Ag2Cu2Ga6O9 (P21/m) (wavelength: 633, thickness: 10) was studied in r2SCAN, from the optical spectrum, where its plasma energy of the free electrons equals 3.48 eV.

Within r2SCAN+rVV10, from the optical spectrum, Bi₂Tl₂Pt (P4bm, No. 100) is found to have a plasma energy of the free electrons of 3.35 eV.

SnBa (Pm3̄m, No. 221) was studied in r2SCAN, from the optical spectrum, where its plasma energy of the free electrons equals 5.13 eV.

B2 CoSc was studied in r2SCAN, from the optical spectrum, where its plasma energy of the free electrons equals 3.50 eV.

Within r2SCAN, from the optical spectrum, ordered Mg₀.₁₂₅Hg₀.₆₂₅Zn₀.₂₅ (Amm2, No. 38) is found to have a plasma energy of the free electrons of 7.07 eV.

Within r2SCAN, from the optical spectrum, MnP-type PtSi is found to have a plasma energy of the free electrons of 4.86 eV. Experimentally, PtSi (Pnma) has a plasma energy of 3.69 eV (film, IR ellipsometry).

Within r2SCAN, from the optical spectrum, Pt₂SrSi₂ (P4/nmm, No. 129) is found to have a plasma energy of the free electrons of 4.95 eV.

Within PBEsol, from the optical spectrum, Sn₂Pd₂Mg (P3̄m1, No. 164) (wavelength: 633, thickness: 10) is found to have a plasma energy of the free electrons of 4.79 eV.

Within r2SCAN, from the optical spectrum, AuPb₂SrO₆ (Cmmm, No. 65) is found to have a plasma energy of the free electrons of 2.27 eV.

LuMg2B6 (P6/mmm) was studied in r2SCAN, from the optical spectrum, where its plasma energy of the free electrons equals 4.15 eV.

CaBeGe (P4/nmm) was studied in r2SCAN+rVV10, from the optical spectrum, where its plasma energy of the free electrons equals 1.99 eV.

Within r2SCAN, from the optical spectrum, Ni₂B (I4/mcm, No. 140) is found to have a plasma energy of the free electrons of 5.07 eV.

Within r2SCAN+rVV10, from the optical spectrum, ZnBiF₆ (R3̄, No. 148) is found to have a plasma energy of the free electrons of 1.94 eV.

W₂NaO₂Br₆ (Immm, No. 71) was studied in r2SCAN, from the optical spectrum, where its plasma energy of the free electrons equals 1.85 eV.

AlCu₂Ba (R3̄m, No. 166) was studied in r2SCAN, from the optical spectrum, where its plasma energy of the free electrons equals 5.18 eV.

GaNiY (Pnma, No. 62) was studied in r2SCAN, from the optical spectrum, where its plasma energy of the free electrons equals 3.49 eV.